crystal & symmetry & system & observed & theory & remark & result \\
\hline
tetragonal SmPtGa$_3$ & I$\bar{4}$m2, #119 & - & - & DFT (r2SCAN) & - & net spin moment 1.2 Bohr magnetons per atom \\
rhombohedral Ag$_4$AsCl & R$\bar{3}$m, #166 & - & - & PET-MAD-S 1.6 (machine-learned potential) & - & formation energy 0.0 eV/atom \\
orthorhombic CaMgAsBr & Pmm2, #25 & - & - & AM05 & - & electron effective mass 0.21 m_0 \\
monoclinic Ti$_6$CN$_5$ & P2/m, #10 & -3% axial strain in the [010] direction & - & DFT-LDA & - & density of electronic states g(E) within roughly 0.4 eV on either side of the Fermi level 0.381 states/eV per atom \\
CdTeMoO$_6$ & - & two-dimensional structure, uniaxial strain of +1.5% in the sheet plane, transverse to the shortest primitive vector & - & DFT (PBEsol) & - & energy relative to the unstrained structure 0.178 meV atom⁻¹; uniaxial membrane stress (negative in compression) 0.518 N/m \\
tetragonal ReMoO$_6$ & P4mm, #99 & - & - & DFT (PBEsol) & - & c$_{33}$ 343.4 GPa; c$_{44}$ 63.86 GPa; Poisson's ratio (Voigt–Reuss–Hill average) 0.295; longitudinal sound speed in the polycrystalline material 7.848 km s⁻¹; aggregate shear-wave velocity V$_S$ 4.230 km s⁻¹; Debye temperature derived from elastic moduli 590.4 K \\
rocksalt InN & Fm$\bar{3}$m, #225 & - & - & SevenNet-l3i5 (machine-learned potential) & - & shear modulus (VRH average) 84.76 GPa; Young's modulus (Voigt–Reuss–Hill average) 214.9 GPa; c$_{11}$ 254.4 GPa; c$_{12}$ 104.4 GPa; c$_{44}$ 91.98 GPa; Poisson's ratio (Voigt–Reuss–Hill average) 0.268 \\
CsCl-type MnPd & - & +2% axial strain in the [001] direction & unstrained MnPd (P4/mmm): ordered moment = 4.4 μB (for Mn, neutron diffraction) & DFT (r2SCAN) & - & density of electronic states g(E) within roughly 0.4 eV on either side of the Fermi level 0.460 states/eV per atom; largest on-site spin moment 4.165 Bohr magnetons; energy relative to the unstrained structure -2.389 meV atom⁻¹; longitudinal stress in uniaxial tension (+) or compression (−) -2.371 GPa \\
rhombohedral Sn$_3$ZnO$_4$ & R3m, #160 & pressurized to 1 GPa & - & DFT-LDA & - & mean atomic volume 16 Å^3/atom \\
orthorhombic BaTiO$_3$ & Amm2, #38 & - & refractive index = 2.395 (orthorhombic, at 589 nm, least principal value); BaTiO3 (P4mm): electronic permittivity = 5.76 (square of refractive index) & DFT (PBE) & - & relative permittivity ε$_r$ (electronic contribution, averaged over directions) 5.934; orientationally averaged refractive index in the long-wavelength limit 2.436 \\
tetragonal ordered W$_{0.75}$Mo$_{0.25}$O$_3$ & P4, #75 & -2% axial strain in the [001] direction & - & DFT (PBE) & - & energy relative to the unstrained structure 2.568 meV atom⁻¹; longitudinal stress in uniaxial tension (+) or compression (−) -2.923 GPa \\
monoclinic TiWN & Cm, #8 & biaxial ε$_∥$ = -2.25%, (001) plane & - & DFT (r2SCAN) & - & density of electronic states g(E) within roughly 0.2 eV on either side of the Fermi level 0.327 states/eV per atom; energy relative to the unstrained structure 19.26 meV atom⁻¹; average in-plane stress (tensile positive) -11.49 GPa \\
rhombohedral Ga$_2$Al$_3$As$_4$Sb & R3m, #160 & - & - & PBEsol+D3 & doubtful: the gap is so narrow that the bands may be inverted & hole eff. mass (directional harmonic avg.) 0.202 m_0 \\
monoclinic AlB$_3$P$_4$ & C2/m, #12 & - & - & rVV10 & - & formation energy 0.0 eV/atom \\
orthorhombic FeTaO$_4$ & F222, #22 & - & - & mBJ & - & net spin moment 0.0 Bohr magnetons per atom \\
orthorhombic Hf$_3$Ni$_2$Si$_3$ & Cmcm, #63 & - & a = 3.831, b = 9.862, c = 13.003 Å (diffraction, on the paper's own axes), density = 9.97 g/cm³ (orthorhombic, X-ray density, X-ray diffraction) & DFT (r2SCAN) & - & cell length a 3.820 Å; b-axis length 9.790 Å; lattice parameter c 12.85 Å; density 10.19 g/cm³; average distance from each atom to its closest neighbor 2.441 Å; shortest bond length from Ni to its first coordination sphere 2.263 Å \\
SnBiSbTe$_4$ & - & two-dimensional structure & - & DFT (PBE) & - & ionisation energy 4.9 eV \\
SrCaTiSnO6 & Pmm2 & - & - & RPBE & - & calculated band gap 3.3 eV \\
rhombohedral Mg$_2$LaNi$_9$ & R$\bar{3}$m, #166 & - & - & r²SCAN+rVV10 & doubtful & DOS spin polarization near E$_F$ -43.95 % \\
rock-salt SrTe & Fm-3m & -0.8% biaxial strain in the (001) plane & - & PBEsol+SOC & - & hole eff. mass (directional harmonic avg.) 0.288 m_0 \\
tetragonal BiRhO$_2$S & P4mm, #99 & - & - & r²SCAN+rVV10 & - & density of electronic states g(E) within roughly 0.2 eV on either side of the Fermi level 0.354 states/eV per atom \\
orthorhombic Tb$_6$Co$_2$Sn & Immm, #71 & - & - & DFT (PBE) & - & cell length a 9.427 Å; b-axis length 9.716 Å; lattice parameter c 9.997 Å \\
cubic AgSn$_3$ & Pm$\bar{3}$m, #221 & - & - & DFT (PBEsol) & doubtful: the k-mesh, or the interpolation on it, may be too coarse & density of electronic states g(E) within roughly 0.2 eV on either side of the Fermi level 0.383 states/eV per atom; ⟨v$_F$⟩ 8.344 10⁵ m/s \\
tetragonal ordered AlAs$_{0.5}$Sb$_{0.5}$ & P$\bar{4}$m2, #115 & biaxial ε$_∥$ = +2%, (001) plane & - & GW (G₀W₀@PBE) & - & calculated band gap 0.9 eV \\